TiV2Cu in P4/nmm / r2SCAN / site magnetic moment (max.) 1.40 μ_B / volume magnetization μ_0M 0.00 T / Fermi-level spin polarization magnitude 0.00 % / energy by which FM order is favored over the best competing order -22 meV per magnetic atom
YBi2O3Cl3 in P4/nmm / HSE06 / total magnetic moment per atom 0.00 Bohr magnetons per atom
GeSi2N4 in Fd-3m, temperature: 300 / Boltzmann equation in PET-MAD, on a structure that the potential relaxed and DFT didn't / wave-like tunneling fraction of κ_L at 300 K from the Boltzmann transport equation with a machine learning potential 2.26 % / 4-phonon scattering normalised by total scattering for heat-transporting modes at 300 K (phonon Boltzmann equation, MLFF) 1.4 % / MLIP-BTE mean free path Λ_50 at 50% thermal conductivity accumulation at 300 K 213.3 nm / κ_lat (a axis, 300 K, MLIP-BTE) 78.61 W m⁻¹ K⁻¹ / BTE-calculated LTC along the b axis at 300 K using a machine-learning force field (MLFF) 78.61 W m⁻¹ K⁻¹ / c-axis κ_lat at 300 K from Boltzmann transport with a machine-learned force field 78.61 W m⁻¹ K⁻¹
W2Se3S in P-6m2 / r²SCAN+rVV10 / calculated density 8.81 g/cm³ / signed distance to the hull of all other phases (positive above) 10 meV per atom / cohesive energy E_c 5.34 eV atom⁻¹
InN in Pbam, temperature: 300 / Boltzmann equation in PET-MAD, on a structure that the potential relaxed and DFT didn't (remark: without scattering by electrons) / average κ_L at 300 K (MLIP, BTE) 55.50 W m⁻¹ K⁻¹ / κ_ph at 300 K along the most thermally conductive direction, from the BTE using a machine learning potential (MLP) 68.85 W m⁻¹ K⁻¹ / smallest principal value of the MLIP-based BTE lattice thermal conductivity tensor at 300 K 44.69 W m⁻¹ K⁻¹ / MLIP-based Boltzmann-transport lattice thermal conductivity anisotropy (highest/lowest direction) at 300 K 1.54 / mean phonon thermal conductivity κ_ph at 300 K for isotopically pure material (Boltzmann transport, machine-learned force field) 55.79 W m⁻¹ K⁻¹ / κ_lat (a axis, 300 K, MLIP-BTE) 44.69 W m⁻¹ K⁻¹; vs experiment: InN (P63mc): thermal conductivity = 1.2 W/(cm K); InN (wurtzite, P63mc): thermal conductivity = 1 W/(cm K) (300 K)
lithium carbodiimide in R-3 / r²SCAN, of the electrons alone, at long wavelengths / birefringence 0.082 / RI 1.502
chalcopyrite copper gallium ditelluride / strained cells' stresses (r²SCAN+rVV10) / longitudinal modulus M passed to AMSET 96 GPa
TiGe2O6 in C2/c / r2SCAN / compression modulus 95 GPa
In8Te12S3 in C2/c / HSE06 / calculated lowest direct bandgap 1.64 eV / calculated fundamental gap including spin–orbit effects 1.55 eV
NaMgSb in P4/nmm, temperature: 300 / derived from AMSET without the carriers' screening of phonons (r²SCAN's bands fitted to HSE06's, with spin-orbit coupling), and from the phonons' Boltzmann equation (r²SCAN+rVV10) / p-type zT_max at 900 K with κ_lat extrapolated from 300 K 1.01
mercury(II) bromide in R-3m / r²SCAN+rVV10, harmonic / frequency of the lowest-lying optic mode at the Brillouin-zone centre (r²SCAN, imaginary taken as negative) 39 1/cm / r2SCAN maximum zone-center phonon frequency without the nonanalytic correction 143 1/cm / lowest r2SCAN phonon frequency at zone-boundary points q = G/2 (negative if imaginary) 17 1/cm / largest imaginary phonon frequency (r2SCAN, given as negative, 0 if none) 0 1/cm / highest phonon frequency calculated with r2SCAN 151 1/cm / average phonon frequency (r2SCAN) 85 1/cm
TaMo3 in P4/nmm, spin-orbit: if heavy / Ziman's formula (on r²SCAN's electron-phonon coupling, with PBEsol's spin-orbit correction) / phonon-limited TCR at 300 K (r2SCAN, including any SOC correction) 0.379 % per K
Fe4Ni3 in P-1 / phonons alone in PBEsol, with the spins held in order, at 300 K / electron mean free path due to electron-phonon scattering at 300 K 35.4 nm / resistivity due to electron-phonon scattering at 300 K 4.62 μΩ cm
Sc2In8O11 in I4/m / r2SCAN / volume per atom 17.7 Å3/atom
Zr5Ge3 in P63/mcm / isotropic Eliashberg theory in r²SCAN / isotropic Migdal–Eliashberg critical temperature 0.0 K
Ag6SiO4(SO4) in I41/amd, (213) face / r²SCAN+rVV10 / surface energy 0.82 J/m²
As2TeO8 in C2/m / vdW-DF3-opt2 / total magnetic moment per atom 0.00 Bohr magnetons per atom
Mg7ZnO8 in P4/mmm, temperature: 300 / r2SCAN / κ_ph ∥ c (300 K, BTE, r2SCAN) 19.15 W m⁻¹ K⁻¹
silicon ditelluride in R-3m / r²SCAN+D4 / calculated density 5.50 g/cm³ / signed distance to the hull of all other phases (positive above) 137 meV per atom / N(E_F) 0.52 per eV per atom; vs experiment: SiTe2 (phase not stated): density = 4.39 g/cm³
yttrium dodecaboride in Fm-3m / r²SCAN with the coupling to phonons / γ (r2SCAN) 2.92 mJ/(mol K²)
CaHf2O5 in P21/c, NM calculation / HSE06 / calculated E_gap 5.49 eV
TlCuS in P4/nmm, temperature: 900, bands: hse06, carriers: electrons, doping: 19 / r²SCAN's bands fitted to HSE06's (with spin-orbit coupling) / electronic band gap used (HSE06 hybrid functional, spin-orbit effects included) 0.67 eV
Cu3S4 in Fd-3m, spin-orbit: if heavy / anisotropic Eliashberg theory in r²SCAN / superconducting transition temperature from anisotropic Eliashberg theory in r2SCAN, including any correction for spin-orbit coupling 6.1 K
TeO2 in P3121 / HSE06 / high-frequency dielectric constant 4.20 / wavenumber of the lowest optical phonon at the Γ point 113 1/cm / highest optical phonon frequency for q → 0 including the nonanalytic term 813 1/cm; vs experiment: TeO2 (alpha, tetragonal paratellurite, P41212): electronic permittivity = 5.38 (single crystal, along c, 300 K, FT-IR reflectance)
Cs2In2Sb2I(107) in I4/mmm / r²SCAN+rVV10 / work function φ 3.48 eV
YZr3N4 in Pm-3m / r2SCAN / r.m.s. velocity on the Fermi surface 9.61 10⁵ m/s / Drude plasma frequency for E ∥ a 7.27 eV / b-axis plasma frequency 7.27 eV / c-axis plasma frequency 7.27 eV
Bi7Te10I in P3m1 / r²SCAN+rVV10 / calculated density 7.42 g/cm³ / signed distance to the hull of all other phases (positive above) -2 meV per atom / cohesive energy E_c 2.76 eV atom⁻¹
B6Sb in R-3m / r²SCAN+rVV10 / calculated density 4.31 g/cm³ / signed distance to the hull of all other phases (positive above) -1 meV per atom / cohesive energy E_c 5.80 eV atom⁻¹
YNb3O6 in P-62m / HSE06 / calculated lowest direct bandgap 2.24 eV / calculated fundamental gap including spin–orbit effects 1.88 eV
Ca4MgNi in F-43m / r2SCAN / shear modulus 12 GPa / elastic modulus (E) 32 GPa
ScIn4S7 in C2/m, start: r²SCAN / G₀W₀@r²SCAN / excited-electron lifetime at 2 eV from one-shot GW 1.6 fs / mean free path for inelastic scattering of 2 eV electrons at the G0W0 level 0.3 nm / hot-hole lifetime at 2 eV (G0W0) 9.3 fs / hole IMFP at 2 eV (G0W0) 1.6 nm / mean free path for inelastic scattering of 5 eV electrons at the G0W0 level 0.7 nm
NaGeB3 in R-3m, temperature: 300 / r2SCAN / κ_ph ∥ c (300 K, BTE, r2SCAN) 9.21 W m⁻¹ K⁻¹